First-principles data

Compound	Space group	System	Method	Cell volume per atom [Å³ per atom]	experiment
Ni2AuAl5	P2	-	SevenNet-l3i5 (machine-learned potential)	14.2	-
Si2CGe	Cm	-0.75% biaxial strain in the (001) plane	PET-OMat-S (machine-learned potential)	15.2	-
CsCl-type ScSb	-	-	WC	22.8	ScSb (Fm-3m): volume 25.05 Å³/atom (diffraction)
Ag3POS3	Cm	-	DFT-HSE06	20.9	-
argyrodite Li6PSe5Cl	-	-	SevenNet-0 (machine-learned potential)	24.1	-
SrAg4Sb4	I4/m	-	HSEsol	27.9	-
Sr2CaSe3	Cmcm	-	DFT-r2SCAN	29.6	-
W3MoSe6Te2	Pmm2	-	rev-vdW-DF2	21.9	-